Computed values

LiMgPdSn-type CrFeCoGe / r²SCAN+rVV10 / magnetic moment: 0.75 μ_B/atom [measured: saturation moment per atom 0.75 μB (polycrystal, 5 K, M(H) in a PPMS)]
K2VFCl4 (P4/mmm) / r2SCAN / reflectance (589 nm): 7.580 % / index of refraction at 589 nm: 1.758 / k at 589 nm: 0.040 / index of refraction at 193 nm: 1.654 / k at 193 nm: 0.485
MoRu2RhAl2 (P4mm) / PBEsol / electronic density of states near the Fermi level (within about 0.2 eV): 0.569 states/eV per atom
Ta4CrMn3 (P4/mmm) / PBEsol / average volume per atom: 14.0 Å³/atom
SrCd2YTe4 (P2/m) / BEEF-vdW / enthalpy of formation: -0.90 eV/atom
Ba2CuFeO3S (P4/nmm), -3.6% biaxial strain in the (100) plane, other dimensions held / LAK / electronic density of states near the Fermi level (within about 0.4 eV): 0.082 states/eV per atom / spin polarization near E_F: -27.83 % / maximum local spin moment: 4.052 Bohr magnetons
Ga7N2P2As3 (R3m), +2.4% shear strain between [0001] and [1-100] / PBEsol / E_strained − E_unstrained: 1.432 meV/atom / shearing stress: 1.033 GPa
CrPt4 (P-1), -3.6% biaxial strain in the (100) plane, other dimensions held / MGGAC / electronic density of states near the Fermi level (within about 0.4 eV): 0.996 states/eV per atom / maximum local spin moment: 2.970 Bohr magnetons
CuN2 (R-3m), on the lattice of CuO2 / r²SCAN+rVV10 / electronic density of states near the Fermi level (within about 0.2 eV): 0.461 states/eV per atom / Fermi-surface average of v_F: 3.866 10⁵ m/s
YAg5 (C2/m) / r2SCAN / Debye temperature Θ_D from the average sound velocity: 179.8 K
Ni3Te4 (R-3m) / WC / electronic density of states near the Fermi level (within about 0.2 eV): 0.767 states/eV per atom
SnGeSi4N8 (Pm), +1% uniaxial strain along [100], other dimensions held / r2SCAN (remark: doubtful) / hole effective mass m_h* harmonically averaged over directions: 1.370 mₑ